crystal & symmetry & case & functional & remark & computed VBM–CBM gap [eV] & measured \\
\hline
AgAsCu2Se4 & #121 & - & DFT-r2SCAN & - & 0.00 & - \\
CaPbCdO2ICl & Cm & - & DFT (LDA) & - & 2.77 & - \\
hexagonal diamond Si & #194 & under biaxial strain of +0.75% in the (0001) plane & DFT-PBEsol & - & 0.29 & unstrained Si (4-layer polytype, P63/mmc): band gap 1.2 eV (optical transmission) \\
PdGe & P213 & at 15 GPa & DFT-HSE06 & - & 0.00 & - \\
Sc3Al2N5 & R-3m & - & DFT-PBEsol & - & 0.40 & - \\
CuAu-ordered AlGaN2 & #115 & at 7.5 gigapascals & PBE0 & - & 5.19 & - \\
CsLuSeTe & #160 & - & DFT-PBEsol & - & 1.16 & - \\
As2BGa & #115 & at 12 gigapascals & AM05 & doubtful: the gap is so narrow that the bands may be crossed or inverted & 0.08 & - \\